r2SCAN+U gives NaMnF₃ (sodium manganese fluoride) (Pnma) a mean atomic volume of 12.6 Å^3/atom. Experiment gives it a volume of 12.76 Å³/atom (diffraction). r2SCAN+rVV10 gives GeV₃OS₄ (P1̄) a largest local moment of 2.02 μ_B, a net magnetization of 0.12 T and an E(lowest non-FM order) − E(FM) of -106 meV per magnetic atom. r2SCAN gives intermetallic HfNbFe₃Al (R3m) a bulk modulus K of 157 GPa. PBEsol gives Z-phase TaCrN a mean atomic volume of 10.9 Å^3/atom. r2SCAN+U gives Ni₂CoMoO₆ (nickel cobalt molybdenum oxide) (P1̄) a mean atomic volume of 10.2 Å^3/atom. r2SCAN predicts that intermetallic TiW₇(001) surface (P4/mmm) has a γ_surf of 4.02 J/m^2. r2SCAN predicts that intermetallic SrRhCu (Imma) has a heat of formation of -0.20 eV per atom. r2SCAN gives Ge2IrO6 (C2/c) a largest local moment of 0.46 μ_B, a net magnetization of 0.00 T and an E(lowest non-FM order) − E(FM) of -1 meV per magnetic atom.